Formula; Space group; System; Theory; Calculated minimum direct energy gap [eV]; experiment
RbSr2AsI2; P-6m2; -; HSE06@PBE; 1.516; -
WMoS2Se2; Cm; -1.5% biaxial strain in the (100) plane; r²SCAN+rVV10; 1.512; WMoS2Se2 (alloy, P63/mmc): optical gap 1.74 eV (nanostructure, UV-Vis absorbance)
orthorhombic ordered Zr0.5Ti0.5O2; #65; +4.5% shear strain between [100] and [010]; GGA-PBEsol; 2.321; unstrained Zr0.5Ti0.5O2 (alloy, Pbcn): band gap 3.65 eV (diffuse reflectance at room temperature)
cubic ordered Al0.75In0.25N; #221; at 6 GPa; DFT-LDA; 3.549; -